Simulation summary

Task: estimate the DFT (PBEsol) result for GaLi2PTe (P4/mmm, #123).
Answer: heat of formation -0.5 eV atom⁻¹

Q: What does DFT (PBEsol) give for thortveitite-type indium digermanate (C2/m, #12) (uniaxial [010] strain of +1%)?
A: The harmonic mean of the directional hole effective masses is 1.256 m₀, the strain energy per atom is 0.300 meV atom⁻¹ and the axial stress under uniaxial loading (tensile positive) is 0.864 GPa.

Q: What does SCAN give for CuIrLa2Sb4 (P-4m2, #115)?
A: The density of states within about 0.2 eV of the Fermi energy is 0.611 states/eV per atom.

Task: estimate the r2SCAN+D3(BJ) result for titanium orthosilicate (P2, #3) (uniaxial [001] strain of -3%).
Answer: theoretical smallest direct gap 4.555 eV

Q: What does DFT (PBE) give for CuIn (R-3m) (at 20 GPa)?
A: The dilatation ΔV/V is -17.15 %.

Q: What does DFT (PBE) give for Ti3HfSi3Ge (Pm, #6) (+1.6% equibiaxial strain in (010))?
A: The density of states within about 0.2 eV of the Fermi energy is 0.319 states/eV per atom.

Task: estimate the PET-OMat-S (machine-learned potential) result for Ga4CrHf (Pmmm, #47).
Answer: V/N 17 Å³ per atom

Task: estimate the PET-OMAD-S (machine-learned potential) result for Ta3ZrSi4 (Pm, #6).
Answer: heat of formation -0.7 eV atom⁻¹

Task: estimate the DFT (r2SCAN) result for δ-SnAu (P63/mmc, #194) (+2% equibiaxial strain in (10-10)) (remark: doubtful).
Answer: strain energy per atom 3.654 meV atom⁻¹

Q: What does TPSS give for InBN2 (Pmm2, #25) (remark: doubtful: the gap is so narrow that the bands may be inverted)?
A: The harmonic mean of the directional hole effective masses is 0.251 m₀.

Q: What does PW91 give for NbTa2HfN4 (P2/m, #10)?
A: The heat of formation is -1.4 eV atom⁻¹.

Q: What does DFT (PBEsol) give for ZrGeSi2O8 (P3m1, #156)?
A: The calculated density is 2.291 g/cc, the average nearest-neighbour interatomic distance is 1.661 Å, the a-axis lattice constant is 5.576 Å, the lattice parameter c is 9.365 Å and the mean bond length between the Zr site and its 4 nearest neighbours is 1.924 Å.

Q: What does DFT (PBEsol) give for WTiLi2O6 (R3, #146) (remark: without LO-TO splitting)?
A: The highest Γ-point phonon frequency is 824 cm⁻¹.

Q: What does DFT (r2SCAN) give for beta-dimagnesium diphosphate?
A: The heat of formation is -2.8 eV atom⁻¹.

Q: What does DFT (LDA) give for Hf2PbBaO6 (P4/mmm, #123) (remark: doubtful: it includes the strain energy of another functional's geometry)?
A: The heat of formation is -3.2 eV atom⁻¹.

Task: estimate the DFT (PBEsol) result for In3As2Sb (P3m1, #156).
Answer: heat of formation -0.1 eV atom⁻¹

Q: What does DFT (PBEsol) give for Nb4W3 (R-3m, #166) (cell parameters taken from W3Mo4)?
A: The density of states within about 0.2 eV of the Fermi energy is 0.922 states/eV per atom.

In experiments on SnS (herzenbergite, Pnma), the band gap is 1.1 eV (indirect).
Task: estimate the r2SCAN+rVV10 result for beta-stannous sulfide.
Answer: theoretical bandgap energy 0.3 eV

Task: estimate the DFT (PBEsol) result for AlNa2BC2 (P-6m2, #187) (at 2 GPa).
Answer: softest optical mode frequency at q = 0 (negative if unstable) 119.6 cm⁻¹

Q: What does DFT (r2SCAN) give for MgCd2SSe2 (I-4m2, #119) (remark: without LO-TO splitting)?
A: The highest Γ-point phonon frequency is 310 cm⁻¹.

Q: What does revPBE give for PtCoGe2 (P21, #4) (remark: doubtful: it includes the strain energy of another functional's geometry)?
A: The heat of formation is -0.1 eV atom⁻¹.

Experiment gives unstrained FeAl (Pm-3m) a volume of 12.32 Å³/atom (diffraction).
Q: What does MEAM (force field) give for iron monoaluminide (Pm-3m, #221) (-1% equibiaxial strain in (110))?
A: The V/N is 12 Å³ per atom.

Experiment gives TaC (Fm-3m) a bulk modulus of 344 GPa (room-temperature experiment of Brown et al. 1966).
Q: What does SCAN give for rock salt tantalum(IV) carbide (Fm-3m, #225)?
A: The incompressibility is 349 GPa.

Q: What does rSCAN give for monoclinic strontium acetylide (uniaxial [001] strain of -2%) (remark: doubtful)?
A: The harmonic mean of the directional hole effective masses is 3.230 m₀.